1. InSc₅N₆ [C2/m]: DFT-PBEsol atomic volume 11.4 Å³ per atom
2. Ti4C3 [R-3m]: PET-MAD-S 1.6 (machine-learned potential) atomic volume 12.7 Å³ per atom
3. Li₅NCl₂ [R3̄m]: DFT-PBE (remark: without LO-TO splitting) ω_max(Γ) 635 cm-1
4. AuPd [Pm3̄m]: MACE-MPA-0 (machine-learned potential) atomic volume 16.9 Å³ per atom
5. Al₁₀MoW [P312], under uniaxial strain of +0.75% in the [11̄00] direction: DFT (r2SCAN) atomic volume 15.2 Å³ per atom
6. CoAl [Pm-3m], on the lattice of RhAl: DFT (r2SCAN) average nearest-neighbor distance 2.579 Å, mean bond length between the Co site and its 8 nearest neighbours 2.579 Å
7. Ti₃HfN₄ [Cmmm]: DFT (LDA) density of states N(E) averaged over approximately E_F ± 0.2 eV 0.391 states/eV per atom
8. InGaNAs [R3m], at 4 GPa: DFT (LDA) density of states N(E) averaged over approximately E_F ± 0.2 eV 0.106 states/eV per atom
9. tetragonal SiS2 [I-42d]: PBE+D3(BJ) unit-cell edge length a 5.383 Å, unit-cell edge length c 8.790 Å, ρ_calc 2.405 g/cm³, average nearest-neighbor distance 2.146 Å, shortest Si–X distance (X any atom) 2.146 Å; vs experiment: a = 5.42, c = 8.718 Å (X-ray diffraction); SiS2 (Ibam): density 2020 kg/m³ (298 K)
10. Zr₂TiY [P3m1]: DFT-PBE atomic volume 23.7 Å³ per atom
11. 1T-VSe₂, with the lattice vectors of PtSe₂: r²SCAN+rVV10 (remark: doubtful: it relaxed to a cell whose proportions differ from the given one's by over 8%) computed bandgap energy 0.00 eV
12. Zr₅HfN₆ [P6̄m2], +1% equibiaxial strain in (101̄0): PET-OMat-S (machine-learned potential) E(ε) − E(0) 3.506 meV per atom, mean biaxial stress (tension positive) 4.708 GPa